First-principles data

Ba<sub>2</sub>Ga<sub>4</sub>Te<sub>5</sub>Se<sub>3</sub> in Pm
functional: GGA-PBEsol
volume per atom: 31.8 A^3/atom

lutetium scandium boride (Lu<sub>3</sub>ScB<sub>8</sub>) in P6/mmm, +2% biaxial strain in the (11-20) plane
functional: r²SCAN
volume per atom: 11.2 A^3/atom

MnS (manganese monosulfide) in I-4m2
functional: LDA
volume per atom: 18.6 A^3/atom
measured: MnS (F-43m): volume = 21.95 Å³/atom (diffraction)

Pb3SiGe4 in Amm2
functional: optB88-vdW
volume per atom: 30.9 A^3/atom

MnRuPtAl intermetallic in F-43m
functional: r²SCAN
volume per atom: 13.8 A^3/atom

Ga<sub>3</sub>P<sub>2</sub>As in I-4m2, -1% biaxial strain in the (001) plane
functional: HSE
volume per atom: 20.9 A^3/atom

TeO<sub>2</sub> (tellurium(IV) oxide) in C2, +1.5% biaxial strain in the (100) plane
functional: GGA-PBEsol
remark: doubtful: it relaxed to a cell whose proportions differ from the given one's by over 8%
volume per atom: 15.4 A^3/atom
measured: unstrained TeO2 (P41212): volume = 14.70 Å³/atom (diffraction)

Rh<sub>4</sub>Cu intermetallic in I4/m
functional: HSE
volume per atom: 13.2 A^3/atom

MoNbCSn in P-3m1
functional: r2SCAN+SOC
volume per atom: 15.3 A^3/atom

ZrVSn intermetallic in P4/nmm
functional: r²SCAN
volume per atom: 19.5 A^3/atom

V<sub>6</sub>AgNi intermetallic in Pm-3
functional: r²SCAN
volume per atom: 13.3 A^3/atom

magnesium zirconium nitride (MgZrN<sub>2</sub>) in R-3m
functional: r²SCAN
volume per atom: 11.4 A^3/atom

SnSiGe<sub>2</sub> in P3m1, +3% uniaxial strain along [1-100]
functional: PET-OMat-S (machine-learned potential)
volume per atom: 26.3 A^3/atom

tungstenite (tungsten disulphide) in P6<sub>3</sub>/mmc, +2% uniaxial strain along [11-20]
functional: rev-vdW-DF2
volume per atom: 18.2 A^3/atom
measured: unstrained WS2 (P63/mmc): volume = 17.68 Å³/atom (diffraction)

TaP in I41md
functional: SCAN
volume per atom: 15.5 A^3/atom

Sb<sub>2</sub>Ga<sub>2</sub>PAs<sub>3</sub> in Pmm2
functional: HSE
volume per atom: 27.1 A^3/atom